Within HSE06, filled skutterudite EuOs<sub>4</sub>Sb<sub>12</sub> is found to have a formation energy of -0.25 eV atom⁻¹. Experimentally, KNb3O8 (Cmcm) has a = 3.799, b = 21.16, c = 8.903 Å (diffraction, on the paper's own axes). Within HSE06, KNb3O8 (space group Cmcm) is found to have a lattice parameter a of 3.783 Å, a unit-cell edge length b of 21.479 Å and a unit cell dimension c of 8.971 Å. Experimentally, CuBr (F-43m) has a volume of 23.03 Å³/atom (diffraction). gamma-copper(I) bromide (space group F-43m, no. 216) was studied in HSE06+D3, where its volume equals 22.2 Å³/atom. When Pt2Si (I4/mmm) is measured, the formation enthalpy is -213 kJ/mol (298 K). Within MACE-MPA-0 (a learned potential that was trained on PBE), at its own relaxed structure and not DFT's, diplatinum silicide (space group I4/mmm, no. 139) (remark: in space group Fm-3m) is found to have a formation energy of -0.73 eV atom⁻¹.